Calculated properties

Within PET-OMat-S (machine-learned potential), Sn$_4$Co$_2$Pd (R$\bar{3}$m) is found to have a formation energy of -0.2 eV per atom. OsLiP$_2$O$_6$ (R3m) was studied in PBEsol, where its formation energy equals -1.4 eV per atom. Experimentally, Ni2B (I4/mcm) has a formation enthalpy of -63.8 kJ/mol (tetragonal, 298 K). Within PBEsol, Ni2B (I4/mcm) is found to have a formation energy of -0.4 eV per atom. Al$_6$NiCoRh$_4$ (C2/m) was studied in PBEsol, where its formation energy equals -0.9 eV per atom. Within LDA, Ga$_4$CdSb$_4$Se (R3m) (remark: doubtful: it includes the strain energy of another functional's geometry) is found to have a formation energy of -0.2 eV per atom. Within PBEsol, Al$_2$FeVMn$_2$Ti$_2$ (P$\bar{4}$m2) (remark: doubtful) is found to have a formation energy of -0.3 eV per atom. K3OsS4 (I4/mmm) was studied in MACE-MPA-0 (machine-learned potential) (remark: doubtful: it relaxed to a cell whose proportions differ from the given one's by over 8%), where its formation energy equals -0.5 eV per atom. Within MACE-MPA-0 (machine-learned potential), Al$_6$PtNiRh$_4$ (C2/m) is found to have a formation energy of -1.0 eV per atom. Within MS0, SnHg2Zn2Se5 (R3m) (remark: doubtful: it includes the strain energy of another functional's geometry) is found to have a formation energy of -0.3 eV per atom. Ca2PbCl6 (P-31c) was studied in r²SCAN+D3(BJ), where its formation energy equals -2.3 eV per atom. Measurements on Co3Mo (P63/mmc) find a formation enthalpy of -21.2 kJ/mol, or -0.05493 eV/atom (298 K, solid-electrolyte emf data). Within MACE-MPA-0 (machine-learned potential), D019 Co$_3$Mo (P6$_3$/mmc) is found to have a formation energy of 0.0 eV per atom. Within RPA@PBEsol, Mn$_2$YC$_2$ (I4/mmm) (FM ordering) (remark: doubtful: it includes the strain energy of another functional's geometry) is found to have a formation energy of -0.2 eV per atom. Within PET-MAD-S 1.6 (machine-learned potential), CaBa$_2$F$_6$ (I4/mmm) is found to have a formation energy of -4.1 eV per atom. Fe$_5$Si (P$\bar{3}$m1) was studied in r²SCAN, where its formation energy equals -0.2 eV per atom. Li2ZnSiS2Te2 (C2) was studied in r²SCAN, where its formation energy equals -0.9 eV per atom. IrCu3Al3 (R3m) was studied in SevenNet-l3i5 (machine-learned potential), where its formation energy equals -0.3 eV per atom. zincblende zinc polonide was studied in LDA, where its formation energy equals 0.0 eV per atom. Ti2NbWCo4Al4 (Cm) was studied in vdW-DF-C09 (remark: doubtful: it includes the strain energy of another functional's geometry), where its formation energy equals -0.3 eV per atom. Within r²SCAN, Re2SSeTe2 (R3m) (remark: doubtful: it includes the strain energy of another functional's geometry) is found to have a formation energy of 0.0 eV per atom. W2Au (C2/m) was studied in r²SCAN-L (remark: doubtful: it includes the strain energy of another functional's geometry), where its formation energy equals 0.4 eV per atom. Within r²SCAN+D3(BJ), V2Se5 (Pmmn) is found to have a formation energy of -0.4 eV per atom. When Cs2UO4 (I4/mmm) is measured, the formation enthalpy is -1930 kJ/mol, or -2.857 eV/atom (298.15 K, solution calorimetry). Cs2UO4 (Cmmm) was studied in r²SCAN+D4 (remark: doubtful: it includes the strain energy of another functional's geometry), where its formation energy equals -2.7 eV per atom. Within HSE06, Cs2MgCdAg2S4 (C222) is found to have a formation energy of -1.0 eV per atom. Within PBEsol, kesterite-type SnCu$_2$MgSe$_4$ is found to have a formation energy of -0.5 eV per atom. InGa3As3Sb (P3m1) was studied in LDA, where its formation energy equals -0.2 eV per atom. Within SOGGA, ordered MgTe$_{0.375}$Se$_{0.625}$ (Cm) (remark: doubtful: it includes the strain energy of another functional's geometry) is found to have a formation energy of -0.9 eV per atom. Sr2SnZr3O9 (P4/mmm) was studied in PBEsol, where its formation energy equals -3.0 eV per atom. Within HSE06, Au$_3$YSi$_2$ (P6/mmm) is found to have a formation energy of -0.3 eV per atom. GaAgTi (P6$_3$/mmc) was studied in MACE-MPA-0 (machine-learned potential), where its formation energy equals -0.2 eV per atom. Sn$_2$V (I4/mcm) was studied in BEEF-vdW, where its formation energy equals 0.0 eV per atom. Li$_4$Cd$_5$ (I4/mmm) was studied in r²SCAN, where its formation energy equals -0.2 eV per atom. Cu$_3$Co$_3$C$_2$ (R32) was studied in PET-OMat-S (machine-learned potential), where its formation energy equals 0.3 eV per atom.